Simulation summary

At the MS2 level, SrCaAuSb (F-43m) shows a theoretical band gap of 0.5 eV.
At the B3PW91 level, Y2C3N6 (C2/m) shows a theoretical band gap of 4.0 eV.
According to DFT-HSE06, LaNi2B2C (I4/mmm) (on the lattice of LaIr2B2C) has a theoretical band gap of 0.0 eV.
According to r2SCAN0, LuYO4 (Cm) has a theoretical band gap of 6.9 eV.
At the r2SCAN+D3(BJ) level, Nb3Te2 (I4/mmm) (+1% biaxial strain in the (001) plane) shows a theoretical band gap of 0.0 eV.
At the DFT-PBEsol level, ScPdF6 (P-1) shows a theoretical band gap of 0.0 eV.
According to DFT-HSE06, Au2InAl3 (P-4m2) has a theoretical band gap of 0.0 eV.
At the DFT-HSE06 level, YAl2InO6 (R-3) shows a theoretical band gap of 5.6 eV.
At the HISS level, MnHgSeTe (Cm) shows a theoretical band gap of 0.9 eV.
According to AM05, MgY2Cu (P4mm) (same cell size and shape as MgY2Ag) has a theoretical band gap of 0.0 eV.
At the rSCAN level, PtTe2 (P-3m1) (-2.4% biaxial strain in the (0001) plane) shows a theoretical band gap of 0.0 eV. Experimentally, PtTe2 (1T monolayer, P-3m1) has a band gap of 0.51 eV (monolayer, film, scanning tunneling spectroscopy).
According to WC, ZnO (+1% strain along [1-100], no Poisson relaxation) has a theoretical band gap of 0.7 eV. Experimentally, unstrained ZnO (wurtzite, P63mc) has a band gap of 3.44 eV (direct, low temperature).